First-principles data

rev-vdW-DF2 predicts that 1T-HfSe2 (P-3m1) (+3% biaxial strain in the (0001) plane) has a cell volume per atom of 26.4 Å^3/atom. r²SCAN predicts that NbSb₂ (C2/m, no. 12) has a cell volume per atom of 22.9 Å^3/atom. In experiments on it, the volume is 22.25 Å³/atom (130 K, diffraction). PBE gives AlNb₄Te₈ (F4̄3m, no. 216) a cell volume per atom of 27.3 Å^3/atom. PET-OMat-S (machine-learned potential) gives Cr₂CN (P6̄m2, no. 187) ((101̄0) in-plane biaxial strain of +2.4%) a cell volume per atom of 8.5 Å^3/atom. PBEsol gives Sn₂Cu₂AuNi₃ (Pm, no. 6) ((001) in-plane biaxial strain of +1.2%) a cell volume per atom of 14.0 Å^3/atom. PBE gives rock-salt PbSe (Fm3̄m, no. 225) a cell volume per atom of 29.9 Å^3/atom. Experimentally, it has a volume of 28.71 Å³/atom (diffraction). PBE+U predicts that Mn₂CoSrO₆ (C2/m, no. 12) has a cell volume per atom of 11.1 Å^3/atom. PBEsol predicts that In2GaAs2Sb (Cm) (+1.6% biaxial strain in the (100) plane) has a cell volume per atom of 28.9 Å^3/atom. r²SCAN+D3(BJ) predicts that PtSeTe (P3m1, no. 156) (100% unlike-species pairs, P3m1 ordering) has a cell volume per atom of 22.4 Å^3/atom. PBE gives Pt2GeSi (Pmn21) (-0.75% biaxial strain in the (010) plane) a cell volume per atom of 16.0 Å^3/atom. MACE-MPA-0 (machine-learned potential) predicts that LuGaO₃ (Imm2, no. 44) has a cell volume per atom of 11.4 Å^3/atom. PET-MAD-S 1.6+D3(BJ) (machine-learned potential) predicts that gamma-InSe (+2% axial strain in the [112̄0] direction) has a cell volume per atom of 29.5 Å^3/atom. PBEsol predicts that Ni₅Pd₄Fe₂Mn (P4mm, no. 99) ((110) in-plane biaxial strain of -3.6%) has a cell volume per atom of 11.8 Å^3/atom. r²SCAN predicts that Ge₄S₅TeSe₂ (Cm, no. 8) has a cell volume per atom of 21.7 Å^3/atom. PBEsol predicts that Ni₃Pd₃FeMn (P4mm, no. 99) has a cell volume per atom of 12.5 Å^3/atom. PBE+D3(BJ) predicts that TaScCl₈ (P2, no. 3) has a cell volume per atom of 26.3 Å^3/atom.